Computed values

We ran PW91 on InH2F [P4/mmm] and found that its volume is 16 Å3/atom. When MoSSe [P63mc] is calculated with PET-MAD-S 1.6+D3(BJ) (machine-learned potential), the volume is 19 Å3/atom. We ran GFN1-xTB (tight binding) on GeBi4Te7 [P-3m1] (+1.5% biaxial strain in the (0001) plane) and found that its volume is 29 Å3/atom. When monoclinic CdSn3O4 [Cm] is calculated with vdW-DF-cx (remark: doubtful: it relaxed to a cell whose proportions differ from the given one's by over 8%), the volume is 16 Å3/atom. We ran DFT (PBE) on monoclinic TaNbO5 [P21/m] and found that its volume is 14 Å3/atom. When cubic K3Sb (under 4 GPa) is calculated with PET-OMAD-S (machine-learned potential), the volume is 30 Å3/atom. When K3Sb (Fm-3m) at ambient pressure is measured, the volume is 38.29 Å³/atom (diffraction). When orthorhombic Ge4SSe3 [Pmm2] (under 3 GPa) is calculated with rev-vdW-DF2, the volume is 21 Å3/atom. We ran PET-OMAD-S (machine-learned potential) on elpasolite Cs2LiLaCl6 [Fm-3m] and found that its volume is 30 Å3/atom.